First-principles data

When NaReN$_{2}$ (P6$_{3}$/mmc) is calculated with r²SCAN, the shear modulus is 128 GPa and the Young's modulus is 315 GPa.

We ran r²SCAN on BaSm$_{2}$PtO$_{5}$ (P4/mbm) and found that its shear modulus is 62 GPa and its Young's modulus is 163 GPa.

When Cu$_{2}$SnO$_{3}$ (C2/m) is calculated with r²SCAN, the shear modulus is 22 GPa and the Young's modulus is 62 GPa.

We ran r²SCAN on Ni$_{3}$GaSb (P$\bar{6}$m2) and found that its shear modulus is 70 GPa and its Young's modulus is 182 GPa.

We ran r²SCAN on Si$_{11}$N$_{12}$ (I$\bar{4}$3m) and found that its shear modulus is 120 GPa and its Young's modulus is 300 GPa.

When CuMg2O2F (R-3m) is calculated with r²SCAN, the shear modulus is 28.2 GPa and the Young's modulus is 77.3 GPa.

When Ca$_{2}$CeO$_{4}$ (Pbam) is calculated with r²SCAN, the shear modulus is 55 GPa and the Young's modulus is 143 GPa.

We ran r²SCAN on La$_{3}$CuSnS$_{7}$ (P6$_{3}$) and found that its shear modulus is 27 GPa and its Young's modulus is 71 GPa.

When AcSi$_{2}$P$_{2}$N$_{7}$ (Pmn2$_{1}$) is calculated with r²SCAN, the shear modulus is 100 GPa and the Young's modulus is 240 GPa.

When magnesium oxide (MgO) (P6$_{3}$/mmc) is calculated with r²SCAN, the shear modulus is 123 GPa and the Young's modulus is 296 GPa. In experiments on MgO (Fm-3m), the shear modulus is 131 GPa. In experiments on MgO (cubic, Fm-3m), the Young's modulus is 320 GPa.

We ran r2SCAN+rVV10 on Zr$_{12}$P$_{13}$Se$_{11}$ (Pmm2) and found that its shear modulus is 66 GPa and its Young's modulus is 167 GPa.

We ran r2SCAN+rVV10 on BPSe$_{2}$S$_{2}$ (P1) and found that its shear modulus is 28 GPa and its Young's modulus is 67 GPa.